r2SCAN predicts that the (110) surface of YTaN2O (Pmc21) (6.3 Å film) has a computed min. direct gap of 2.563 eV. When bulk YTaN2O (alloy, Pnma) is measured, the band gap is 2.1 eV (diffuse reflectance).

HSEsol gives the monoclinic Cd3O2S(010) surface (Cc, monoclinic) (slab thickness = 17.0 Å) a computed min. direct gap of 1.404 eV.

LDA (VWN) gives a nanosheet of hexagonal BiSeBr (P63mc, hexagonal) (1 layer thick) a computed min. direct gap of 1.833 eV. When BiSeBr (Pnma) is measured, the smallest direct gap is 1.54 eV (film, room-temperature photoluminescence peak).

HISS+SOC gives the (100) surface of HgSe (Pmmn) (4.3 Å film) a computed min. direct gap of 2.394 eV. Experimentally, bulk HgSe (F-43m) has a band gap of 0.0 eV (zero-gap material).

r2SCAN gives the orthorhombic RbBa2TaO5(100) surface (Immm, orthorhombic) (slab thickness = 4.0 Å) a computed min. direct gap of 2.781 eV.

r2SCAN gives the (010) surface of R-Nb2O5 (C2/m) (3.8 Å film) a computed min. direct gap of 3.292 eV. Experimentally, bulk Nb2O5 (orthorhombic T-phase, Pbam) has a band gap of 3.42 eV (powder, UV-vis spectroscopy).

HSE06 gives the (11-20) surface of HgGe2S2 (R-3m) (5.4 Å film) a computed min. direct gap of 1.731 eV.

HISS+SOC predicts that a (010) film of CaInBr3 (about 14 Å thick, with Tl for the outermost In) has a computed min. direct gap of 3.805 eV.

r2SCAN gives the rhombohedral Cd5SSeTe3(11-20) surface (R3m, rhombohedral) (slab thickness = 8.9 Å) a computed min. direct gap of 1.773 eV.

PBEsol predicts that the (100) surface of Li2WO4(IV) (slab thickness = 9.8 Å) has a computed min. direct gap of 3.788 eV.

HSE06 predicts that the (11-20) surface of RbLiHgF6 (P312) (5.4 Å film) has a computed min. direct gap of 1.609 eV.

LDA predicts that the tetragonal Na2AgAsS4(100) surface (I-4, tetragonal) (slab thickness = 3.5 Å) has a computed min. direct gap of 2.072 eV.

HSE06 gives the tetragonal CdZn2STe2(100) surface (I-4m2, tetragonal) (slab thickness = 6.3 Å) a computed min. direct gap of 1.942 eV.

HSE06 gives orthorhombic HfSnGe2O8 (Imm2, orthorhombic) a computed min. direct gap of 3.538 eV.

LDA predicts that the (100) surface of GaP (P42/mnm) (13.3 Å film) has a computed min. direct gap of 1.369 eV. Experiment gives bulk GaP (phase not stated) a smallest direct gap of 2.77 eV (4 K).

HSEsol gives a (010)-cut slab of Al2Si2O7 (thickness: approx. 12 Å, indexing: ordered cell, substitution: Sc for outermost Al) a computed min. direct gap of 5.630 eV.

HISS predicts that the orthorhombic SnGeO4(100) surface (Pmmm, orthorhombic) (slab thickness = 7.6 Å) has a computed min. direct gap of 3.075 eV.

PBEsol gives the tetragonal AgTaO3(101) surface (slab thickness = 4.8 Å) (remark: doubtful: the cells may differ in a second way, such as a distortion that only some of them made, so their differences needn't come from the stated change) a computed min. direct gap of 2.082 eV.

r2SCAN predicts that tetragonal Na2CdSiSe4 (I-4, tetragonal) has a computed min. direct gap of 2.687 eV.

HSE06 gives the orthorhombic Mg2Cd2ZnS5(100) surface (Imm2, orthorhombic) (slab thickness = 4.0 Å) a computed min. direct gap of 3.591 eV.

HSE06 predicts that the rhombohedral Rb2K2BeAs2(11-20) surface (R-3m, rhombohedral) (slab thickness = 8.5 Å) has a computed min. direct gap of 0.686 eV.

HSE06 gives tetragonal Ba4Bi2O (I4mm, tetragonal) a computed min. direct gap of 1.123 eV.

HISS predicts that the (010) surface of Sr2LuNbO6 (P21/c) (8.7 Å film) has a computed min. direct gap of 5.171 eV.

HSE06 predicts that the (100) surface of Ba2TeH2 (I4/mmm) (13.0 Å film) has a computed min. direct gap of 1.014 eV.